First-principles data

Formula  Space group  System  Functional  Result  lab value
Hf1 O2 Ti1 Y6  P4/mmm, #123  1:1 superlattice  MACE-MPA-0 (machine-learned potential)  volume 22 Å³/atom  -
beta-cristobalite SiO2  I-42d, #122  -  DFT-PBEsol  volume 15 Å³/atom  SiO2 (P3221): volume = 12.57 Å³/atom (diffraction)
Ti1 W1  Pm-3m, #221  -  WC  density of states within about 0.4 eV of the Fermi level 1.487 states/eV per atom  -
S2 Se2 V1 Zn2  P-4, #81  2:2 superlattice  SevenNet-l3i5 (machine-learned potential)  bulk modulus 36 GPa  -
In2H2SeS  P-1  2 + 2 superlattice  HSE06+D3  density 3.969 g/cm³; mean distance to the nearest neighbour 1.968 Å; lattice constant a 3.952 Å; lattice constant b 3.952 Å; lattice constant c 21.20 Å; mean distance from Se to its 3 nearest neighbours 2.623 Å  -
tetragonal Cu2CdGeSe4  -  -  DFT-PBEsol  volume 23 Å³/atom  -
Cu3 Ni1 Pd2 Pt2  P4mm, #99  1:1 superlattice  DFT-PBEsol  formation energy -0.1 eV/atom  -
Cu1 P2 U1  P4/nmm, #129  -  DFT-r2SCAN  formation energy -0.8 eV/atom  -
Sc2Se3  -  sheet, two layers, parallel, Se over a deeper Se  HSE06+D3  lattice constant a 3.858 Å; mean distance to the nearest neighbour 2.647 Å; height between the outermost atoms 15.76 Å; spacing of the two layers' centres 9.528 Å  -
Co1 Hf2 Pd1  Amm2, #38  -  PET-OMat-S (machine-learned potential)  shear modulus (Hill average) 37.38 GPa; Young's modulus (Hill average) 103.6 GPa; highest zone-centre vibration of the computed cell 187.4 cm⁻¹; Poisson's ratio (Hill average) 0.386; longitudinal speed of sound in a polycrystal 4.010 km/s; transverse speed of sound in a polycrystal 1.727 km/s  -
Li1 Na1 S4 Ti2  P2/m, #10  1:1 superlattice  HISS  volume 17 Å³/atom  -
N2 W1 Zn1  P63mc, #186  -  WC  volume 11 Å³/atom  -
Cr3 Fe3 N2  P321, #150  1:1 superlattice  DFT-PBEsol  volume 10 Å³/atom  -
Zr4SiGe  P4/mbm  2 + 2 superlattice  DFT-PBEsol  elastic Debye temperature 449.8 K  -
C2 Ta1 Zr1  R-3m, #166  1:1 superlattice  PET-OMAD-S (machine-learned potential)  volume 12 Å³/atom  -
Au2 Li2 S1 Se1  Amm2, #38  1:1 superlattice  rSCAN  electron effective mass 0.45 m_e  -